Formula & Symmetry & Case & Theory & Remark & Result & experimental value \\
\hline
CoPtNi2Si4 & P21/m & - & GFN1-xTB (tight binding) & doubtful: it relaxed to a cell whose proportions differ from the given one's by over 8% & lowest zone-center optical phonon frequency (negative if imaginary) 48.95 cm⁻¹ & - \\
cubic caesium antimonide & - & +0.8% biaxial strain in the (110) plane & PBE & - & lowest zone-center optical phonon frequency (negative if imaginary) 31.08 cm⁻¹ & - \\
Al2PAs & R3m & at 0.5 GPa & PBE & - & lowest zone-center optical phonon frequency (negative if imaginary) 89.30 cm⁻¹; direction-averaged optical dielectric constant 8.762 & - \\
CdZnCl$_{4}$ & P2/m & - & SevenNet-0+D3(BJ) (machine-learned potential) & - & lowest zone-center optical phonon frequency (negative if imaginary) 53.60 cm⁻¹ & - \\
MgBi$_{2}$HfO$_{6}$ & R3 & - & MACE-MPA-0 (machine-learned potential) & - & lowest zone-center optical phonon frequency (negative if imaginary) 70.90 cm⁻¹ & - \\
LaLuAl$_{2}$O$_{6}$ & Imm2 & - & PBEsol & - & lowest zone-center optical phonon frequency (negative if imaginary) -62.09 cm⁻¹; direction-averaged optical dielectric constant 4.465; directionally averaged long-wavelength refractive index 2.113 & - \\
LiIn$_{2}$Sn & Fm$\bar{3}$m & - & MACE-MPA-0 (machine-learned potential) & - & lowest zone-center optical phonon frequency (negative if imaginary) 76.19 cm⁻¹ & - \\
Sc$_{3}$InN$_{4}$ & C2/m & at 3 GPa & PBE & - & lowest zone-center optical phonon frequency (negative if imaginary) 133.4 cm⁻¹; direction-averaged optical dielectric constant 9.630; directionally averaged long-wavelength refractive index 3.103 & - \\
In$_{2}$Ga$_{2}$As$_{3}$Sb & R3m & - & SevenNet-l3i5 (machine-learned potential) & - & lowest zone-center optical phonon frequency (negative if imaginary) 29.88 cm⁻¹ & - \\
CaMg2N2 & P-3m1 & - & PBE+D3(BJ) & - & lowest zone-center optical phonon frequency (negative if imaginary) 190.8 cm⁻¹ & - \\
HgSnCO & R3m & - & PBE & - & lowest zone-center optical phonon frequency (negative if imaginary) 33.46 cm⁻¹ & - \\
Pb$_{2}$HfTiO$_{6}$ & I4mm & - & PBEsol & - & lowest zone-center optical phonon frequency (negative if imaginary) -31.17 cm⁻¹; direction-averaged optical dielectric constant 6.846; directionally averaged long-wavelength refractive index 2.616; extraordinary minus ordinary refractive index -0.061 & - \\
GaAlAsSb & R3m & - & PBEsol & - & lowest zone-center optical phonon frequency (negative if imaginary) 52.68 cm⁻¹ & - \\
Pb3O2Se & I4/mmm & - & PBEsol & - & lowest zone-center optical phonon frequency (negative if imaginary) -181.0 cm⁻¹ & - \\
Ba3SrTe4 & Pm-3m & -2% uniaxial strain along [110] & PBEsol & - & lowest zone-center optical phonon frequency (negative if imaginary) 39.09 cm⁻¹; direction-averaged optical dielectric constant 6.301; directionally averaged long-wavelength refractive index 2.510 & - \\
Hf2Zr3NbN6 & P3m1 & - & PET-OMat-S (machine-learned potential) & - & lowest zone-center optical phonon frequency (negative if imaginary) 61.21 cm⁻¹ & - \\
SiHfO$_{4}$ & Cmmm & - & PBEsol & - & lowest zone-center optical phonon frequency (negative if imaginary) 141.8 cm⁻¹; direction-averaged optical dielectric constant 4.320; directionally averaged long-wavelength refractive index 2.078 & SiHfO4 (phase not stated): electronic permittivity 3.8 \\
SnZrO3 & R3m & +0.5% biaxial strain in the (0001) plane & PBE+D3(BJ)-ATM & - & lowest zone-center optical phonon frequency (negative if imaginary) 134.1 cm⁻¹; direction-averaged optical dielectric constant 5.844; directionally averaged long-wavelength refractive index 2.417; extraordinary minus ordinary refractive index -0.115 & - \\
CaCu$_{2}$P$_{2}$ & I4/mmm & on the lattice of CaPd2P2 & r2SCAN & - & lowest zone-center optical phonon frequency (negative if imaginary) -79.95 cm⁻¹ & - \\
Li3Pb & Fm-3m & on the lattice of Li3Ge & PET-OMAD-S (machine-learned potential) & - & lowest zone-center optical phonon frequency (negative if imaginary) 257.9 cm⁻¹ & - \\
WS2 & P63/mmc & -2% biaxial strain in the (0001) plane & PBE+D3(BJ) & - & lowest zone-center optical phonon frequency (negative if imaginary) 30.69 cm⁻¹; direction-averaged optical dielectric constant 11.52; directionally averaged long-wavelength refractive index 3.394 & unstrained WS2 (3R, R3m): electronic permittivity 6.8 (along c, from reflectance at 0.83 um, at liquid-nitrogen temperature); unstrained WS2 (layered, uniaxial, P63/mmc): refractive index 2.44 (at 1550 nm, along c, spectroscopic ellipsometry) \\
alpha-cobalt sulphate & - & at 3 GPa & PET-OMat-S (machine-learned potential) & - & lowest zone-center optical phonon frequency (negative if imaginary) 137.4 cm⁻¹ & - \\
magnesium chromate(VI) (MgCrO$_{4}$) & I4$_{1}$/amd & - & MACE-MPA-0 (machine-learned potential) & - & lowest zone-center optical phonon frequency (negative if imaginary) 64.42 cm⁻¹ & - \\
SnSi$_{3}$ & Fmm2 & +3% uniaxial strain along [001] & GFN1-xTB (tight binding) & - & lowest zone-center optical phonon frequency (negative if imaginary) 79.38 cm⁻¹ & - \\
YGa2AlP4 & Pm & - & MACE-MPA-0 (machine-learned potential) & - & lowest zone-center optical phonon frequency (negative if imaginary) 17.22 cm⁻¹ & - \\
hafnium(IV) telluride (HfTe$_{2}$) & P$\bar{3}$m1 & on the lattice of PdTe2 & PBE+D3(BJ) & - & lowest zone-center optical phonon frequency (negative if imaginary) 154.9 cm⁻¹ & - \\
Ca$_{2}$SSe & P$\bar{6}$m2 & - & LDA & - & lowest zone-center optical phonon frequency (negative if imaginary) 101.0 cm⁻¹ & - \\
GaAl$_{2}$P$_{2}$N & Imm2 & - & PET-OMat-S (machine-learned potential) & - & lowest zone-center optical phonon frequency (negative if imaginary) 110.7 cm⁻¹ & - \\
stannic oxide (SnO$_{2}$) & P4$_{2}$/nmc & on the lattice of ZrO2 & PBEsol & - & lowest zone-center optical phonon frequency (negative if imaginary) -84.39 cm⁻¹ & - \\
Sn$_{3}$S$_{5}$Se & P3m1 & - & PET-OMat-S+D3(BJ) (machine-learned potential) & - & lowest zone-center optical phonon frequency (negative if imaginary) 19.08 cm⁻¹ & - \\
Y2MnCrO6 & P-6m2 & - & MACE-MPA-0 (machine-learned potential) & - & lowest zone-center optical phonon frequency (negative if imaginary) 73.01 cm⁻¹ & - \\
HfZr$_{3}$Nb$_{2}$N$_{6}$ & P3m1 & - & PET-OMat-S (machine-learned potential) & - & lowest zone-center optical phonon frequency (negative if imaginary) 78.21 cm⁻¹ & - \\